Q: What does r2SCAN meta-GGA give for PdW₂Ta [P4₂/mmc]?
A: The calculated band gap is 0.00 eV.

Q: What does HSE06 hybrid DFT give for Bi₃YBa₃ [Cmce]?
A: The calculated band gap is 1.27 eV.

Q: What does HSE06 hybrid DFT give for Zn₂NBr [Pnma]?
A: The calculated band gap is 3.31 eV.
In experiments on Zn2NBr (Pna21), the band gap is 3.28 eV.

Task: estimate the r2SCAN meta-GGA result for Ag₄Hg₄V₃O₁₆As [Pm].
Answer: calculated band gap 1.52 eV

Task: estimate the HSE06 hybrid DFT result for TaMg₂LaO₆ [P4₂/n].
Answer: calculated band gap 5.62 eV

Task: estimate the HSE06 hybrid DFT result for Sn₁₂RhGe₂AsO₃₂ [Fmmm].
Answer: calculated band gap 1.76 eV

Task: estimate the HSE06 hybrid DFT result for AlCuTe₂ [P4̄2m].
Answer: calculated band gap 0.96 eV
When AlCuTe2 (chalcopyrite, I-42d) is measured, the band gap is 2.06 eV (300 K).

Task: estimate the r²SCAN+rVV10 result for BiCs₃S₄ [Pnma].
Answer: calculated band gap 1.59 eV

Task: estimate the HSE06 hybrid DFT result for CrMgN₂ [R3̄m].
Answer: calculated band gap 0.21 eV

Q: What does HSE06 hybrid DFT give for Mg₈Sr₃BaN₈ [P2/m]?
A: The calculated band gap is 2.44 eV.

Q: What does r2SCAN meta-GGA give for Hf6Ti6CuC4N6 [Pm]?
A: The calculated band gap is 0.00 eV.

Task: estimate the HSE06 hybrid DFT result for WNb₇Al₇MnO₃₂ [Pm].
Answer: calculated band gap 2.25 eV

Task: estimate the GW (G0W0@r²SCAN) result for AlCdBS₄ [I4̄].
Answer: calculated band gap 4.12 eV

Task: estimate the GW (G0W0@r²SCAN) result for CF [P6₃mc].
Answer: calculated band gap 6.41 eV
Measurements on CF (fluorographene) find an optical gap of 3.1 eV (fluorinated graphene paper, approximate, optical transmission).

Q: What does DD-RSH-CAM with spin-orbit coupling give for CuTl₂AsO₄ [P2₁]?
A: The calculated band gap is 3.81 eV.

Q: What does HSE06 hybrid DFT give for P₂Te₃ [P2₁/c]?
A: The calculated band gap is 1.51 eV.

Task: estimate the DD-RSH-CAM with spin-orbit coupling result for NbZrBaRbO₆ [F4̄3m].
Answer: calculated band gap 4.62 eV

Task: estimate the r²SCAN+rVV10 result for Bi₈W₆₀Zr₈Cs [P4/mmm].
Answer: calculated band gap 0.00 eV

Task: estimate the r2SCAN meta-GGA result for Pt₄ThK [F4̄3m].
Answer: calculated band gap 0.00 eV

Q: What does HSE06 hybrid DFT give for RbNbOBr4 [C2]?
A: The calculated band gap is 2.87 eV.

Task: estimate the r²SCAN+U+rVV10 result for TiRb₂F₆ [P3̄m1].
Answer: calculated band gap 5.62 eV

Task: estimate the r²SCAN+rVV10 result for GaInAs₂ [I4̄2d].
Answer: calculated band gap 0.48 eV
In experiments on Ga0.5In0.5As (alloy, F-43m), the band gap is 0.72 eV (polycrystal, 300 K, direct, n = 5e16 to 2.5e18 cm-3, photoconductivity).

Task: estimate the HSE06 hybrid DFT result for MoTaZr₆Pb₈O₂₄ [R3].
Answer: calculated band gap 1.94 eV

Q: What does HSE06 hybrid DFT give for IrGd₂O₆ [P2₁2₁2₁]?
A: The calculated band gap is 2.22 eV.